formula  symmetry  system  method  remark  result  observed
Mn2Ni  I4/mmm  -  PET-OMat-S (machine-learned potential)  not the ground state; without LO-TO splitting  highest Γ-point phonon frequency 247 1/cm  -
ordered CoPtSi₀.₅Ge₀.₅  P6̄m2, No. 187  -  r2SCAN  -  N(E) within ~0.2 eV of E_F 0.342 states/eV per atom; degree of spin polarisation around E_F -19.46 %; largest atomic spin magnetic moment 1.670 μ_B  -
Heusler SnMnNi₂  -  biaxially strained by +1.6% in the (111) plane  LDA  -  V/N 13 Å³/atom  unstrained SnMnNi2 (Fm-3m): volume 13.85 Å³/atom (diffraction)
TiGe  P6₃/mmc, No. 194  -  PBE  -  V/N 18 Å³/atom  -
Ti  P6/mmm, No. 191  biaxially strained by +1% in the (101̄0) plane  GFN1-xTB (tight binding)  -  lowest optical-branch frequency at the BZ center (negative for an imaginary mode) -26.70 1/cm  -
ordered W₀.₅Mo₀.₅O₃  P2₁, No. 4  -  mBJ  doubtful  directional harmonic mean hole mass ⟨1/m_h*⟩⁻¹ 1.965 m_e  -
ordered Sc₀.₆In₀.₄N  I4/mmm, No. 139  -  PBE  without LO-TO splitting  highest Γ-point phonon frequency 611 1/cm  -
LaYAl2O6  I-42m  +3% biaxial strain in the (100) plane, other dimensions held  PBEsol  -  average nearest-neighbor distance ⟨d_NN⟩ 2.029 Å; minimum first-shell coordination distance d_min of O 1.920 Å; longest center-to-vertex distance in the O coordination polyhedron 1.945 Å  -
NbTiN₂  P4/mmm, No. 123  biaxially strained by +0.8% in the (110) plane  rSCAN  -  N(E) within ~0.2 eV of E_F 0.482 states/eV per atom  -
wurtzite BeTe  P63mc  -  rSCAN  doubtful: it includes the strain energy of another functional's geometry  heat of formation -0.5 eV atom⁻¹  -
VNa₃O₄  I4̄2m, No. 121  biaxially strained by +0.8% in the (001) plane  SevenNet-l3i5 (machine-learned potential)  -  energy difference ΔE with respect to the unstrained lattice 0.278 meV atom⁻¹; mean in-plane stress (negative in compression) 0.351 GPa  -
CdI₂  -  two-dimensional structure  PBEsol  without LO-TO splitting  highest Γ-point phonon frequency 147 1/cm  -